Compound & Space group & Case & Functional & Remark & Result & lab value \\
\hline
Ag$_{2}$GeS$_{3}$ & #36 & - & Hartree-Fock & - & calculated E$_{g}$^dir 8.583 eV & smallest direct gap 2.13 eV (powder, UV-vis diffuse reflectance) \\
C$_{10}$H$_{14}$FeN$_{4}$O$_{12}$ & #2 & pressurized to 4 GPa & PBEsol+SOC & - & magnetic moment 0.1 μ_B/atom & - \\
SrO2 & I4/mmm & -2% uniaxial strain along [100] & HSE06 hybrid DFT & - & calculated E$_{g}$^dir 4.596 eV; total energy per atom referenced to zero strain 2.545 meV atom⁻¹; applied uniaxial stress (σ > 0 for tension) -2.983 GPa & - \\
Ba2CaSb2 & P-3m1 & - & DFT (PBEsol) & - & density ρ 4.708 g/cm3; average nearest-neighbor distance ⟨d$_{NN}$⟩ 3.375 angstrom; a 5.616 angstrom; cell parameter along the c axis 7.209 angstrom; Ca-site bond length averaged over the 12 nearest neighbours 3.719 angstrom & - \\
Sn$_{2}$HfS$_{4}$Se$_{2}$ & #164 & - & vdW-DF2 & - & calculated E$_{g}$^dir 1.247 eV & - \\
MoV$_{2}$SrO$_{8}$ & #12 & ε$_{biax}$ = -0.75% in the (010) plane & PBEsol+DMFT & - & largest local d moment surviving at long times in the paramagnet 1.432 Bohr magnetons; max. instantaneous d moment 1.975 Bohr magnetons & - \\
C$_{2}$Cl$_{6}$Zn & #14 & pressurized to 2 GPa & r²SCAN+D3(BJ) & doubtful & directionally averaged hole effective mass (harmonic mean) 1.551 m_e & - \\
ordered Nb$_{3}$Mo$_{0.25}$W$_{0.75}$ & #139 & ε$_{biax}$ = +0.5% in the (001) plane & DFT (PBEsol) & - & calculated E$_{g}$ 0.0 eV & - \\
ScKSe$_{2}$ & #156 & - & PBEsol+U & - & calculated E$_{g}$ 1.5 eV & - \\
Mn$_{6}$CN$_{2}$ & #162 & - & SOGGA & - & magnetic moment 1.2 μ_B/atom & - \\
OsRu$_{3}$Te$_{4}$Se$_{4}$ & #12 & -0.75% [100] uniaxial strain & MACE-MPA-0 (machine-learned potential) & - & mean atomic volume 21 Å3/atom & - \\
Mg$_{2}$SrSb$_{2}$O$_{8}$ & #147 & - & DFT (PBEsol) & - & Voigt–Reuss–Hill shear modulus 16.45 GPa; E$_{VRH}$ 45.69 GPa; elastic modulus C$_{11}$ 108.8 GPa; elastic modulus C$_{12}$ 62.49 GPa; elastic modulus C$_{13}$ 46.98 GPa & - \\
IrBa$_{2}$O$_{4}$ & #123 & - & DFT (PBEsol) & - & E$_{form}$ -2.0 eV atom⁻¹ & - \\
HfVPt2Se8 & P2/m & spins alternating (010) planes & r²SCAN+D3(BJ) & - & density ρ 7.812 g/cm3; average nearest-neighbor distance ⟨d$_{NN}$⟩ 2.537 angstrom & - \\
C10H12Br2CuN4O2 & P-1 & at 1 GPa & r²SCAN+D3(BJ) & - & lowest Γ-point phonon frequency excluding acoustic modes (imaginary reported as negative) 41.11 cm⁻¹ & - \\
LaNiO2 & P4/mmm & - & r2SCAN meta-GGA & doubtful & mean atomic volume 13 Å3/atom & - \\
SrNi2Si2 & I4/mmm & - & DFT (PBEsol) & - & mean atomic volume 16 Å3/atom & - \\
AuPdTi & #107 & - & DFT (PBEsol) & - & calculated E$_{g}$ 0.0 eV & - \\
HfTiRuFe & P4mm & - & r2SCAN meta-GGA & - & mean atomic volume 15 Å3/atom & - \\
ScAg3As2O8 & C2/m & +0.8% biaxial strain in the (100) plane & r2SCAN meta-GGA & - & calculated E$_{g}$^dir 1.543 eV & - \\
La$_{3}$AsS$_{3}$ & #11 & -1.6% [001] uniaxial strain & HSE06 hybrid DFT & - & calculated E$_{g}$^dir 0.766 eV; total energy per atom referenced to zero strain 1.812 meV atom⁻¹; applied uniaxial stress (σ > 0 for tension) -1.256 GPa & - \\
Ga2Si2O7 & C2/m & -3.6% uniaxial strain along [001], other dimensions held & GLLB-SC & doubtful: the differences between the cells may be largely numerical noise or rounding & directionally averaged hole effective mass (harmonic mean) 1.791 m_e & - \\
BaSbTe$_{2}$F & #14 & - & rVV10 & - & mean atomic volume 32 Å3/atom & - \\
ordered Hf$_{0.25}$Zr$_{0.75}$Se$_{3}$ & #8 & -1.5% [010] uniaxial strain & r²SCAN+D3(BJ) & - & mean atomic volume 24 Å3/atom & - \\